Cs3Bi2I6Cl3 (P-3m1); RPBE (remark: it relaxed far from the starting structure); volume: 52.6 Å³ per atom
fluorite ThO$_{2}$; DFT (r2SCAN); volume: 14.7 Å³ per atom [experiment: volume 14.63 Å³/atom (diffraction)]
CaZn2N2 (P-3m1); hybrid DFT (HSE06); volume: 12.3 Å³ per atom
trigonal Li$_{2}$ZrF$_{6}$; HSEsol; volume: 10.8 Å³ per atom [experiment: volume 11.09 Å³/atom (diffraction)]
hcp Ho (P63/mmc); DFT (PBE); volume: 31.4 Å³ per atom [experiment: volume 31.12 Å³/atom (diffraction)]
TlCr$_{5}$Se$_{8}$ (#12); revTPSS; volume: 20.5 Å³ per atom [experiment: volume 20.76 Å³/atom (diffraction)]
Ba$_{3}$Er$_{2}$P$_{4}$S$_{16}$ (#60); DFT (PBE); volume: 25.7 Å³ per atom [experiment: volume 24.56 Å³/atom (293 K, diffraction)]
3R-ZrCl$_{2}$; hybrid DFT (HSE06); volume: 24.6 Å³ per atom [experiment: volume 21.33 Å³/atom (diffraction)]
delafossite CoPdO$_{2}$; vdW-DF2; volume: 11.4 Å³ per atom
sillenite-type Bi$_{12}$TiO$_{20}$; vdW-DF-cx; volume: 15.8 Å³ per atom [experiment: volume 16.09 Å³/atom (293 K, diffraction)]
BaGa$_{4}$Se$_{7}$ (#7); DFT (r2SCAN); volume: 26.9 Å³ per atom [experiment: volume 26.01 Å³/atom (93 K, diffraction)]
orthorhombic LiGaS$_{2}$; r²SCANh; volume: 20.0 Å³ per atom [experiment: volume 20.01 Å³/atom (diffraction)]
BaCuTeF (#129); B3LYP; volume: 24.6 Å³ per atom
yttrium gallium garnet (Y$_{3}$Ga$_{5}$O$_{12}$); LAK; volume: 11.9 Å³ per atom [experiment: volume 11.55 Å³/atom (diffraction)]
TiNiSb (#216); PBE+D3; volume: 16.9 Å³ per atom [experiment: volume 16.92 Å³/atom (diffraction)]
Cs$_{3}$Nb$_{2}$AsSe$_{11}$ (#9); rev-vdW-DF2; volume: 31.1 Å³ per atom [experiment: volume 31.08 Å³/atom (diffraction)]
B2 HfRu; revPBE; volume: 17.4 Å³ per atom [experiment: volume 16.77 Å³/atom (diffraction)]
hcp Hf (#194); DFT (r2SCAN); volume: 22.4 Å³ per atom [experiment: volume 22.38 Å³/atom (diffraction)]
B2 YIr; revTPSS; volume: 19.6 Å³ per atom [experiment: volume 19.65 Å³/atom (diffraction)]
cubic perovskite RbCoF$_{3}$; revPBE; volume: 15.3 Å³ per atom
TlTiO(PO$_{4}$) (#33); revPBE; volume: 14.8 Å³ per atom [experiment: volume 13.72 Å³/atom (293 K, diffraction)]
D022 VPt$_{3}$ (#139); MACE-MPA-0 (a learned potential that was trained on PBE), at its own relaxed structure and not DFT's; volume: 15.0 Å³ per atom [experiment: volume 14.58 Å³/atom (diffraction)]
filled skutterudite CeFe4P12; vdW-DF3-opt2; volume: 13.8 Å³ per atom
rock-salt RbI (#225); DFT (PBEsol); volume: 48.6 Å³ per atom [experiment: volume 49.21 Å³/atom (diffraction)]
baddeleyite-type HfO$_{2}$; PBE0; volume: 11.6 Å³ per atom [experiment: volume 11.53 Å³/atom (diffraction)]
BaEr2ZnO5 (Pnma); DFT (r2SCAN); volume: 13.4 Å³ per atom [experiment: volume 13.61 Å³/atom (diffraction)]
Heusler Ni$_{2}$HfAl (#225); BLYP; volume: 14.7 Å³ per atom
Tl3VS4 (I-43m); AM05; volume: 26.6 Å³ per atom [experiment: volume 26.41 Å³/atom (diffraction)]
rhombohedral SbI$_{3}$ (#148); DFT (PBE); volume: 49.3 Å³ per atom [experiment: volume 42.20 Å³/atom (diffraction)]
rock-salt ThC; vdW-DF3-opt2; volume: 18.9 Å³ per atom
AlB2-type TaB2 (P6/mmm); PET-OMat (a learned potential that was trained on PBE), at its own relaxed structure and not DFT's; volume: 9.2 Å³ per atom [experiment: volume 8.81 Å³/atom (diffraction)]
LiBa$_{4}$Ta$_{3}$O$_{12}$ (#186); HSE06+D3; volume: 13.5 Å³ per atom [experiment: volume 13.91 Å³/atom (diffraction)]